DFT results

compound, space group, case, method, remark, result, expt.
ordered W0.5Mo0.5O2, P-6m2, -, HSE06@PBE, -, calculated electronic band gap 1.23 eV, -
ordered WSe1.25Te0.75, Cm, "+1.6% biaxial strain parallel to (100), zero out-of-plane strain", PBE+D3(BJ), -, calculated electronic band gap 0.65 eV, -
ferroelectric orthorhombic hafnia, -, -, DFT-LDA, doubtful: it includes the strain energy of another functional's geometry, energy per atom referenced to the P21/c structure 11.24 meV per atom, -
LuGa3, Pm-3m, +3% uniaxial strain along [111], PET-OMat-S (machine-learned potential), -, softest optical mode frequency at q = 0 (negative if unstable) 75.70 cm^-1, -
zinc-blende ZnS, F-43m, -, SCAN, -, directionally averaged hole effective mass (harmonic mean) 0.391 m_0, "hole mass = 0.59 m_e (zincblende, 300 K)"
B20 RuGe, P213, +0.75% (001) biaxial strain, GGA-PBEsol, -, density ρ 10.19 g/cc; average nearest-neighbor distance ⟨dNN⟩ 2.449 angstrom; minimum first-shell coordination distance d_min of Ge 2.449 angstrom; longest Ge bond length in the first coordination shell 3.027 angstrom; perpendicular strain ε⊥ along the (001) normal -0.853 %, -
indium phosphide, -, -2% (001) biaxial strain, DFT-LDA, -, strain energy 6.106 meV per atom; average in-plane stress (σxx + σyy)/2 (tensile > 0) -2.003 GPa, -
wadsleyite (magnesium orthosilicate), -, under uniaxial strain of -0.5% in the [001] direction, GGA-PBEsol, -, atomic volume 9.6 Å³/atom, unstrained Mg2SiO4 (Imma): volume = 9.62 Å³/atom (diffraction)
boron nitride, -, "2D sheet, biaxial strain ε∥ = +1.5%", GGA-PBE, -, strain energy 12.18 meV per atom; mean normal membrane stress (tension positive) 4.961 N/m, -
Mg2ZrSnO6, Fm-3m, -, GGA-PBE, -, effective mass of electrons 0.25 m_0, -
TaMoS4, P-6m2, -1.2% (0001) biaxial strain, PBE+D3(BJ), -, calculated electronic band gap 0.00 eV, -
zinc-blende CdTe, F-43m, -, HSE, -, calculated electronic band gap 1.41 eV, band gap = 1.5 eV (bulk)
LaBiAl2O6, I-42m, under uniaxial strain of +0.75% in the [100] direction, GGA-PBEsol, -, effective mass of electrons 0.30 m_0, -
SnNbTe4, P-6m2, -, rev-vdW-DF2, -, "density ρ 6.886 g/cc; average nearest-neighbor distance ⟨dNN⟩ 2.952 angstrom; lattice constant a 3.687 angstrom; unit-cell parameter c 14.79 angstrom; ⟨dNN⟩ (Nb site, 6-fold coordination) 2.811 angstrom", -
ordered MoS0.5Se1.5, -, "2D sheet, uniaxial strain εxx = +1%, x ∥ shortest lattice vector", GGA-PBE, -, strain energy 0.896 meV per atom; 2D uniaxial stress σ (positive in tension) 1.035 N/m, -
hexagonal lanthana, -, 3 GPa, RPBE, -, calculated electronic band gap 3.88 eV, La2O3 (P-3m1) at ambient pressure: band gap = 6.0 eV
Ge2STe, Cm, -2.25% biaxial strain in the (100) plane, MACE-MPA-0 (machine-learned potential), -, atomic volume 24.6 Å³/atom, -
Ni6SbSe2, I4mm, fixed Ni6SbTe2 cell, GGA-PBEsol, -, calculated electronic band gap 0.00 eV, -
Ti2PdNiSi4, Pm, -, MS2, doubtful, DOS within ~0.2 eV of EF 0.286 states/eV per atom, -
pyrite-type silica, -, -, r²SCAN, -, atomic volume 7.3 Å³/atom, "SiO2 (P3221): volume = 12.58 Å³/atom (298 K, diffraction)"
Re3Mn3In2C2, P-4m2, "-4.5% biaxial strain parallel to (001), zero out-of-plane strain", GGA-PBEsol, not the ground state, average nearest-neighbor distance ⟨dNN⟩ 2.097 angstrom; minimum first-shell coordination distance d_min of Re 1.927 angstrom; longest Re bond length in the first coordination shell 2.082 angstrom, -
YH2F, P4/mmm, -, LDA (VWN), -, calculated smallest direct gap 2.156 eV, -
SnGa2Te4, I-4m2, 4 GPa, GGA-PBE, -, "lattice constant a 5.841 angstrom; unit-cell parameter c 11.32 angstrom; density ρ 6.608 g/cc; average nearest-neighbor distance ⟨dNN⟩ 2.801 angstrom; ⟨dNN⟩ (Ga site, 6-fold coordination) 2.875 angstrom", -
Au3Cu2Ag3, P-4m2, -1.5% (001) biaxial strain, GGA-PBE, -, strain energy 2.823 meV per atom; average in-plane stress (σxx + σyy)/2 (tensile > 0) -1.887 GPa, -
2H beta-gallium selenide, -, -, r²SCAN+D3(BJ), -, energy per atom referenced to the P-6m2 structure -0.02 meV per atom, -
CSi7, Pm, -, PET-OMat-S (machine-learned potential), -, Voigt–Reuss–Hill shear modulus 64.03 GPa; Young's modulus E in the Hill approximation 157.9 GPa, -
K2PbSnCl6, P4/mmm, -, GGA-PBE, -, effective mass of electrons 0.24 m_0, -
CuScCr2Se6, R3, -, SevenNet-0 (machine-learned potential), without LO-TO splitting, top zone-centre optical mode 230 cm^-1, -
AlB7N6P2, Pm, 1.5 GPa, DFT-LDA, -, DOS within ~0.4 eV of EF 0.120 states/eV per atom, -
titanium dioxide, P42/nmc, -, GW (G0W0@LDA), -, calculated electronic band gap 3.88 eV, "TiO2 (anatase, I41/amd): band gap = 3.23 eV"
TaSi3C2Ge2, Pm, under uniaxial strain of +0.8% in the [100] direction, GGA-PBE, -, lattice constant a 5.171 angstrom; lattice parameter b 2.986 angstrom; unit-cell parameter c 7.615 angstrom; density ρ 6.137 g/cc; average nearest-neighbor distance ⟨dNN⟩ 2.057 angstrom; minimum first-shell coordination distance d_min of C 1.818 angstrom, -
NiMo, P4/mmm, -, revPBE, -, basal-plane ρλ 5.031 10⁻¹⁶ Ω m²; ρ0 × λ (∥ c) 7.531 10⁻¹⁶ Ω m², -